DFT results

Within N12, La₂CrGa₆ [Fm-3m, #225] (remark: not the ground state) is found to have an electronic density of states near the Fermi level (within about 0.4 eV) of 0.546 states/eV per atom, a spin polarisation near the Fermi level of 21.59 % and a largest local magnetic moment (spin contribution) of 1.165 Bohr magnetons.
Se_O (next to 2 Ru and 1 W) in RuWO₅ [Amm2, #38] (on 1 of 20 sublattice sites) was studied in optB88-vdW (remark: doubtful: the cells may differ in a second way, such as a distortion that only some of them made, so their differences needn't come from the stated change), where its electronic density of states near the Fermi level (within about 0.4 eV) equals 0.255 states/eV per atom.
ZrWCoSi₂ [I-4m2, #119] was studied in DFT (PBEsol), where its electronic density of states near the Fermi level (within about 0.4 eV) equals 0.868 states/eV per atom, its spin polarisation near the Fermi level equals -19.37 % and its largest local magnetic moment (spin contribution) equals 0.861 Bohr magnetons.
Within SCAN+rVV10, Ca₃TaNb₃N₈ [R-3m, #166] is found to have an electronic density of states near the Fermi level (within about 0.4 eV) of 0.242 states/eV per atom.
Within HSE06 hybrid DFT, Pt₂Cu₅Ge [Pbam, #55] is found to have an electronic density of states near the Fermi level (within about 0.4 eV) of 0.254 states/eV per atom.
Within DFT (PBEsol), Ta_Zr (site 3 of 3) in Zr₅Ru₆Al [C2/m, #12] (on 1 of 10 sublattice sites) is found to have an electronic density of states near the Fermi level (within about 0.4 eV) of 0.273 states/eV per atom.
Within DFT (PBEsol), I_Te in InTe [Fm-3m, #225] (on 1 of 16 sublattice sites) is found to have an electronic density of states near the Fermi level (within about 0.4 eV) of 0.447 states/eV per atom.
Within DFT (PBEsol), FeCoNi₄ [Pm, #6] is found to have an electronic density of states near the Fermi level (within about 0.4 eV) of 1.022 states/eV per atom, a spin polarisation near the Fermi level of -57.69 % and a largest local magnetic moment (spin contribution) of 2.715 Bohr magnetons.
Within r2SCAN+rVV10, LaY₂IrO₇ [Cmcm, #63] is found to have an electronic density of states near the Fermi level (within about 0.4 eV) of 0.211 states/eV per atom, a spin polarisation near the Fermi level of -66.52 % and a largest local magnetic moment (spin contribution) of 0.991 Bohr magnetons.
V_Au (q = 0) in InAuAs₂ [C2/m, #12] (supercell of 36 atoms) was studied in r2SCAN meta-GGA, where its electronic density of states near the Fermi level (within about 0.4 eV) equals 0.260 states/eV per atom.
Hf_In in blue gold (AuIn₂) (12.5% Hf substitution) was studied in DFT-LDA, where its electronic density of states near the Fermi level (within about 0.4 eV) equals 0.402 states/eV per atom.
Sn_Tl (10-fold site) in Sr₅Tl₃ [Fmmm, #69] (on 1 of 12 sublattice sites) was studied in r2SCAN meta-GGA, where its electronic density of states near the Fermi level (within about 0.4 eV) equals 0.971 states/eV per atom.
Zn_Cu in Mg₄La₂PtCu [Amm2, #38] (on 1 of 4 sublattice sites) was studied in r2SCAN meta-GGA, where its electronic density of states near the Fermi level (within about 0.4 eV) equals 0.567 states/eV per atom.
A neutral N interstitial in Pd12CuSn6 [R-3] (38-atom cell) was studied in r2SCAN-L, where its electronic density of states near the Fermi level (within about 0.4 eV) equals 0.363 states/eV per atom.
Within HISS, Hᵢ (q = 0) in Y₃PtAu₂In₃ [P31m, #157] (supercell of 27 atoms) is found to have an electronic density of states near the Fermi level (within about 0.4 eV) of 0.340 states/eV per atom.
Sr₂MgAg₃Bi₄ [C222, #21] was studied in HSE06 hybrid DFT, where its electronic density of states near the Fermi level (within about 0.4 eV) equals 0.120 states/eV per atom.
Within HSE06 hybrid DFT, ScHfN₂ [P6₃/mmc, #194] is found to have an electronic density of states near the Fermi level (within about 0.4 eV) of 0.225 states/eV per atom.
Cd_Ag (14-fold site) in Mg₄Au₂Ag₃ [P-3m1, #164] (on 1 of 12 sublattice sites) was studied in DFT (PBEsol) (remark: doubtful), where its electronic density of states near the Fermi level (within about 0.4 eV) equals 0.261 states/eV per atom.
Pb substituting for Ta in Ta2NbN3 [P63/mmc] (1 in 16) was studied in DFT (PBEsol), where its electronic density of states near the Fermi level (within about 0.4 eV) equals 0.274 states/eV per atom.
Within DFT (PBEsol), V_Hf (q = 0) in HfZrCSb [P-3m1, #164] (supercell of 32 atoms) is found to have an electronic density of states near the Fermi level (within about 0.4 eV) of 0.454 states/eV per atom.
Oᵢ (q = 0) in Ba₂WAlO₆ [I4/mmm, #139] (supercell of 30 atoms) was studied in HSEsol, where its electronic density of states near the Fermi level (within about 0.4 eV) equals 0.123 states/eV per atom.
Within vdW-DF3-opt1, a neutral O vacancy (next to 4 Sc) in Sc2Ir2O7 [Fd-3m] (44-atom cell) is found to have an electronic density of states near the Fermi level (within about 0.4 eV) of 0.554 states/eV per atom.
CuGa₃Ge [P3₁21, #152] was studied in HSE06 hybrid DFT, where its electronic density of states near the Fermi level (within about 0.4 eV) equals 0.274 states/eV per atom.
Mn_V (next to 3 Ge and 7 Si) in V₂Mo₂Ge₃Si₅ [Amm2, #38] (on 1 of 6 sublattice sites) was studied in DFT-LDA, where its electronic density of states near the Fermi level (within about 0.4 eV) equals 0.346 states/eV per atom.
Within HSE06 hybrid DFT, Nbᵢ (q = 0) in NbNiSn [F-43m, #216] (supercell of 24 atoms) is found to have an electronic density of states near the Fermi level (within about 0.4 eV) of 0.611 states/eV per atom.
Within AM05, MgMn₆Sn₆ [P6/mmm, #191] is found to have an electronic density of states near the Fermi level (within about 0.4 eV) of 0.644 states/eV per atom, a spin polarisation near the Fermi level of -27.34 % and a largest local magnetic moment (spin contribution) of 2.262 Bohr magnetons. In the lab, it shows an ordered moment of 2.29 μB (single crystal, for Mn, 5 K, single-crystal neutron diffraction).
Within DFT-LDA, Rh₄GaAl₃ [P4/mmm, #123] is found to have an electronic density of states near the Fermi level (within about 0.4 eV) of 0.380 states/eV per atom.
Zr5Te4 [I4/m] was studied in SOGGA, where its electronic density of states near the Fermi level (within about 0.4 eV) equals 0.677 states/eV per atom.
Zn_Ge in HfTaGe [I4/mmm, #139] (on 1 of 10 sublattice sites) was studied in DFT (PBEsol), where its electronic density of states near the Fermi level (within about 0.4 eV) equals 0.550 states/eV per atom.
Within vdW-DF3-opt2, Hf₆VC₇ [C2/m, #12] is found to have an electronic density of states near the Fermi level (within about 0.4 eV) of 0.239 states/eV per atom.
Within MS-PBEl, V_Pd (q = 0) (site 2 of 4) in Y₂TiPd₉ [P4/mmm, #123] (supercell of 24 atoms) is found to have an electronic density of states near the Fermi level (within about 0.4 eV) of 0.495 states/eV per atom.
Within DFT-LDA, Zn_Si (site 1 of 3) in Co₃Ni₂Si₁₀ [I4/mmm, #139] (5% Zn substitution) is found to have an electronic density of states near the Fermi level (within about 0.4 eV) of 0.281 states/eV per atom.